Calculated properties

monoclinic Lu2O7Si2 (No. 12) by r2SCAN => volume 13 Å³/atom; vs measured: volume = 12.51 Å³/atom (293 K, diffraction)
hexagonal Cs2N2OZn3 (No. 191) by MACE-MPA-0+D3(BJ) (machine-learned potential) => volume 28 Å³/atom
hexagonal GeO2 by PET-OMat-S (machine-learned potential) => volume 14 Å³/atom; vs measured: volume = 13.54 Å³/atom (298 K, diffraction)
orthorhombic Ca3In2P4 (No. 58) by PBEsol => volume 23 Å³/atom
θ-Al2Cu (No. 140) by PBEsol => volume 15 Å³/atom; vs measured: volume = 14.96 Å³/atom (diffraction)
tetragonal O6RuSnSr2 (No. 123) by SevenNet-l3i5 (machine-learned potential) => volume 13 Å³/atom
rhombohedral KO3Ta (No. 160) by vdW-DF-C09 => volume 13 Å³/atom; vs measured: KO3Ta (Pm-3m): volume = 12.69 Å³/atom (298 K, diffraction)
VPtTe4 (P2/m), -1.6% uniaxial strain along [100] by PBE+D3(BJ) => volume 24 Å³/atom
tetragonal GaMg2P4V (No. 82), +1% biaxial strain in the (100) plane by r²SCAN+D3(BJ)-ATM => volume 22 Å³/atom
monoclinic In2N4ScY (No. 8), -2% biaxial strain in the (100) plane by LDA => volume 12 Å³/atom
tetragonal ordered InAs0.8Sb0.2 (No. 119) by MACE-MPA-0+D3(BJ) (machine-learned potential) => volume 30 Å³/atom
B2 RhY by PBEsol => volume 19 Å³/atom; vs measured: volume = 19.77 Å³/atom (diffraction)
SnGe3Te4 (Cm), -0.5% biaxial strain in the (001) plane by PBEsol => volume 27 Å³/atom
orthorhombic AlKO6Ti2 (No. 25) by PBEsol => volume 13 Å³/atom
Li8PbO6 (R-3), at 2.5 GPa by PBEsol => volume 9 Å³/atom; vs measured: Li8PbO6 (R-3) at ambient pressure: volume = 9.24 Å³/atom (diffraction)
trigonal O2Ti (No. 152), -0.5% uniaxial strain along [0001] by PBE => volume 20 Å³/atom; vs measured: unstrained O2Ti (P42/mnm): volume = 10.38 Å³/atom (diffraction)
rhombohedral CuK5Sb2 (No. 166) by LDA => volume 33 Å³/atom
monoclinic As2In8P3Sb3 (No. 6) by SevenNet-0 (machine-learned potential) => volume 31 Å³/atom
YAlBN3 (P3m1) by MACE-MPA-0 (machine-learned potential) => volume 12 Å³/atom
cubic MnO3Sr (No. 221) by PBEsol (remark: not the ground state) => volume 11 Å³/atom; vs measured: MnO3Sr (P63/mmc): volume = 11.64 Å³/atom (diffraction)
monoclinic CoFe2Ni3Pd2 (No. 12) by SevenNet-0 (machine-learned potential) => volume 12 Å³/atom
rhombohedral C2NbY (No. 166) by PET-OMat-S (machine-learned potential) => volume 13 Å³/atom
orthorhombic GeSc2SeTe3 (No. 44) by SevenNet-0 (machine-learned potential) => volume 28 Å³/atom
monoclinic AgCaZn (No. 12), +0.75% biaxial strain in the (001) plane by PBEsol => volume 21 Å³/atom